First-principles data

Formula & Space group & Case & Functional & Result & experiment \\
\hline
NiHf2N2 & I4/mmm & - & DFT-PBE & magnetic moment 0.00 μ_B/atom & - \\
Mn9Be5Si13 & I4mm & double counting: fixed, kelvin: 1200 & PBEsol+DMFT at 1200 K with a fixed double counting, paramagnetic & charge gap of the paramagnetic DMFT solution 0.0 eV; DMFT mass renormalization 1.3; Sommerfeld parameter γ per f.u. in dynamical mean-field theory (DMFT) 28.5 mJ/(mol K²); DMFT long-time local moment along one axis in the paramagnetic state, maximum over sites 0.3 Bohr magnetons; largest DMFT instantaneous local moment m_inst along the spin quantisation axis 1.74 Bohr magnetons & - \\
RbCd(NO2)3 & R3, rhombohedral & - & DFT-PBE & formation energy per atom -0.65 eV/atom & - \\
KZn4As3 (potassium zinc arsenide) & R-3m, rhombohedral & - & DFT-HSE06 & theoretical band gap 0.68 eV & - \\
AlB2-type MnB2 & P6/mmm & - & DFT-PBE & ρ_calc 5.54 g/cm^3; ΔE vs. competing phases 72 meV atom⁻¹; cohesive energy per atom 5.77 eV/atom; Fermi-level density of states 0.17 per eV per atom & density = 5.3 g/cm³ (hexagonal, 298 K) \\
K3Pb13 & Fm-3 & - & DFT-r2SCAN & magnetic moment 0.00 μ_B/atom & - \\
intermetallic Hf2W2Re2Os & I4/mmm, tetragonal & no spin & DFT-r2SCAN & formation energy per atom -0.36 eV/atom & - \\
Li4Pt2PbSi (lithium platinum lead silicide) & I-42d, tetragonal & - & DFT-r2SCAN & magnetic moment 0.00 μ_B/atom & - \\
intermetallic HoAg2In & Fm-3m, cubic & - & DFT-PBEsol & f-electron excitation energy to the unoccupied bands in the Hubbard-I approximation 5.6 eV & - \\
NaTaCl6 & P-31c & - & r2SCAN+rVV10 & ρ_calc 3.39 g/cm^3; ΔE vs. competing phases 17 meV atom⁻¹; cohesive energy per atom 3.94 eV/atom & - \\
LiAgB2S5 & C2221, orthorhombic & - & DFT-r2SCAN & formation energy per atom -0.58 eV/atom & - \\
YRuO3 & Cmcm & - & DFT-r2SCAN & ρ_calc 7.07 g/cm^3; cohesive energy per atom 6.22 eV/atom & - \\
CsYF4 (cesium yttrium fluoride) & Cmcm, orthorhombic & - & DFT-r2SCAN & magnetic moment 0.00 μ_B/atom & - \\
Bi2CuCoO6 (bismuth copper cobalt oxide) & R3, rhombohedral & - & r2SCAN+rVV10 & ρ_calc 9.33 g/cm^3; ΔE vs. competing phases 49 meV atom⁻¹; cohesive energy per atom 4.29 eV/atom; Fermi-level density of states 0.06 per eV per atom & - \\
BaRu2Sb2 (barium ruthenium antimonide) & P4/nmm, tetragonal & - & DFT-PBE & magnetic moment 0.00 μ_B/atom & - \\
intermetallic V5Mn4Sn & P4/mmm, tetragonal & - & DFT-r2SCAN & ρ_calc 6.78 g/cm^3; cohesive energy per atom 4.09 eV/atom; Fermi-level density of states 0.571 per eV per atom & - \\
Rb2AgCuF6 (rubidium silver copper fluoride) & P4/mmm, tetragonal & - & DFT-r2SCAN & max. atomic moment 0.95 Bohr magnetons; magnetization 0.08 T; modulus of the electron spin polarization P(E_F) 0.0 %; magnetic energy difference ΔE = E_other − E_FM (lowest-energy other order) 10.7 meV per magnetic atom & - \\
PbBr2 (lead bromide) & Fm-3m, cubic & - & vdW-DF-cx & formation energy per atom -0.86 eV/atom & PbBr2 (orthorhombic, Pnma): formation enthalpy = -278.7 kJ/mol, or -0.9628 eV/atom (298 K) \\
AgBeAsO4 & R-3m & - & DFT-HSE06 & theoretical band gap 3.72 eV & - \\
MnReO4 (manganese rhenium oxide) & C2/m, monoclinic & - & r2SCAN+U & max. atomic moment 4.00 Bohr magnetons; magnetization 0.00 T; magnetic energy difference ΔE = E_other − E_FM (lowest-energy other order) -79 meV per magnetic atom & - \\
InPS4 & I-4, tetragonal & - & DFT-HSE06 & theoretical direct band gap 3.60 eV & band gap = 3.44 eV \\
NiHfO3 (nickel hafnium oxide) & R-3, rhombohedral & - & r2SCAN+U & max. atomic moment 1.72 Bohr magnetons; magnetization 0.00 T; magnetic energy difference ΔE = E_other − E_FM (lowest-energy other order) -2 meV per magnetic atom & - \\
CuMgF4 (copper magnesium fluoride) & P21/c, monoclinic & bands: r2scan & constrained RPA (on r2SCAN's bands without spin) & on-site Coulomb repulsion U in the frontier d bands from constrained RPA 2.9 eV; cRPA U/W ratio of the frontier d bands 7.57; interionic electron-transfer cost normalised to the hopping-induced spread of the orbitals 8.62 & - \\
Na2ZrSiO5 & P4/nmm & - & DFT-r2SCAN & theoretical band gap 5.23 eV & - \\
KTlFe2O4 (potassium thallium iron oxide) & R-3, rhombohedral & - & r2SCAN+U & max. atomic moment 3.66 Bohr magnetons; magnetization 0.00 T; magnetic energy difference ΔE = E_other − E_FM (lowest-energy other order) -325 meV per magnetic atom & - \\
intermetallic VMn2Zn & Fm-3m, cubic & - & DFT-r2SCAN & magnetic moment 1.10 μ_B/atom & - \\
Ca3As4 & Ibam & - & GW (G0W0@r2SCAN) & theoretical band gap 0.70 eV & - \\
Cs7Th6ICl30 & R-3, rhombohedral & - & r2SCAN+rVV10 & ρ_calc 4.47 g/cm^3; cohesive energy per atom 4.44 eV/atom & - \\
GaTe (gallium telluride) & R3m, rhombohedral & - & DFT-HSE06 & theoretical direct band gap 1.44 eV & GaTe (P63/mmc): smallest direct gap = 1.45 eV (film, optical transmission) \\
Cs5Co2F12 (cesium cobalt fluoride) & P2/m, monoclinic & - & r2SCAN+U & magnetic moment 0.26 μ_B/atom & - \\
spinel CaY2S4 & - & - & DFT-HSE06 & theoretical direct band gap 3.53 eV & - \\
LiMoF4 (lithium molybdenum fluoride) & Pbcn, orthorhombic & - & r2SCAN+U & formation energy per atom -2.91 eV/atom & - \\